InAlAsSb(11-20) in P3m1, 8.7 Å film
functional: PBEsol
EA: 3.90 eV

monoclinic ZrO2(010) in P21/c, 10.5 Å film
functional: PBE
valence band maximum below the vacuum level: 3.64 eV

PbSi2C2Sn in Cm
functional: PBEsol
atomic volume: 18.0 Å³ per atom

In2MnFeO6 in P-6m2, Cl substituting for O (next to 1 Fe and 3 In), 16.7% Cl
functional: PBE
remark: not the ground state; doubtful
electronic DOS in a window of about ±0.4 eV centered on the Fermi energy: 0.404 states/eV per atom
spin polarization ratio near the Fermi energy: -14.89 %

Mn3Se2Te in P-3m1, substitutional Bi impurity at the Te site (Bi_{Te}), 1 in 6
functional: LDA
remark: doubtful: it includes the strain energy of another functional's geometry
substitution energy E_sub: 1.31 eV

RuCu2(001) in I4/mmm, 5.8 Å film
functional: PBE
surface energy σ: 1.58 J/m2

rutile GeO2, neutral Ge vacancy defect (Vac_{Ge}), 24-atom cell, O-rich
functional: PBEsol
formation energy: 6.32 eV

Ge7Si5 in P3m1
functional: MACE-MPA-0 (machine-learned potential)
GH: 48.21 GPa
polycrystalline Young's modulus (Hill): 120.1 GPa
C11: 142.8 GPa
C12: 52.42 GPa
C13: 34.61 GPa
C33: 179.3 GPa

delafossite CuInO2(10-10) in R-3m, 5.8 Å film
functional: r²SCAN+D3(BJ)
remark: doubtful: it includes the strain energy of another functional's geometry
surface energy σ: 1.63 J/m2

HfO2(100) in Pca21, 10.5 Å film
functional: PBE
EA: 2.95 eV
expt.: HfO2 (phase not stated): electron affinity = 2.7 eV

Zn2SSe in P-4m2
functional: PBE
a-axis length: 3.950 Å
c: 5.587 Å

HfZrTi2O8 in Pm, substitutional N impurity at the O site (N_{O}) (site 7 of 8), 1 in 16
functional: PBEsol
total magnetic moment per cell: 1 μ_B
maximum atom-resolved spin moment: 0.546 μ_B

Ti3CrMo2N6 in P-6
functional: AM05
magnetic moment: 0.01 μ_B/atom

Cs2NaBr3(11-20) in P-3m1, 9.5 Å film
functional: PBEsol
calculated direct band gap: 3.871 eV

Zr2GaBi in Amm2
functional: PBEsol
a-axis length: 4.074 Å
unit-cell parameter b: 3.918 Å
c: 10.75 Å
density ρ: 8.922 g/cm³
average nearest-neighbour interatomic distance: 2.748 Å
minimum interatomic distance: 2.639 Å

Sc4AlN5 in C2/m, (100) surface, 18.0 Å film
functional: r2SCAN
valence band maximum below the vacuum level: 2.98 eV

InAs, slab cut parallel to the (110) plane, about 13 Å thick
functional: r²SCAN+D3(BJ)-ATM
valence band maximum below the vacuum level: 5.11 eV

MgLiBi(110) in F-43m, 9.2 Å film
functional: PET-OMat-S (machine-learned potential)
remark: doubtful: the cells may differ in a second way, such as a distortion that only some of them made, so their differences needn't come from the stated change
surface energy σ: 0.01 J/m2

In3GaSb4 in P-43m
functional: MACE-MPA-0 (machine-learned potential)
formation energy from the elements: -0.13 eV atom⁻¹

Te5Se in C2
functional: PBEsol
minimum interatomic distance: 2.697 Å

CaTa2O6 in P42/mnm
functional: PET-OMAD-S+D3(BJ) (machine-learned potential)
atomic volume: 12.3 Å³ per atom
expt.: CaTa2O6 (Pnma): volume = 12.41 Å³/atom (diffraction)

SrCaO2 in P-6m2, (11-20) surface, 6.8 Å film
functional: HSE06+D3(BJ)
valence band maximum below the vacuum level: 2.95 eV

BaPbHf2O6 in P4/mmm
functional: PBE
electron band mass: 0.66 m_e

In2Al3AsSb4 in R3m
functional: MACE-MPA-0 (machine-learned potential)
atomic volume: 30.9 Å³ per atom

Sc3Al2N5 in C2/m
functional: HSE06
calculated bandgap energy: 1.76 eV

Cd2HgS2Se in Cm
functional: PET-MAD-S 1.6 (machine-learned potential)
atomic volume: 26.8 Å³ per atom

Co2Pd(100) in Immm, 6.5 Å film
functional: vdW-DF
magnetic moment: 1.34 μ_B/atom

Cd3SeS2(110) in Cmc21, 18.8 Å film
functional: HSE06@PBE
EA: 4.39 eV

VTaC2(11-20) in R-3m, 9.2 Å film
functional: r2SCAN
electronic DOS in a window of about ±0.2 eV centered on the Fermi energy: 0.412 states/eV per atom

MnFeNi2 in P4/mmm
functional: PBE
remark: without LO-TO splitting
ω_max(Γ): 273 cm^-1

Al3PAs2 in P3m1, neutral As-on-P antisite, 24-atom cell
functional: HSE06
calculated largest energy gap near the Fermi level: 2.035 eV
calculated E_LUMO − E_HOMO: 2.035 eV

InGaAlN3 in Cm, substitutional Pb impurity at the In site (Pb_{In}) (site 2 of 2), 1 in 6
functional: PBE
a-axis length: 12.34 Å
unit-cell parameter b: 3.294 Å
c: 7.829 Å
average nearest-neighbor distance at the 4-coordinate dopant site: 2.299 Å
lattice volume change on a per-atom basis: 1.358 %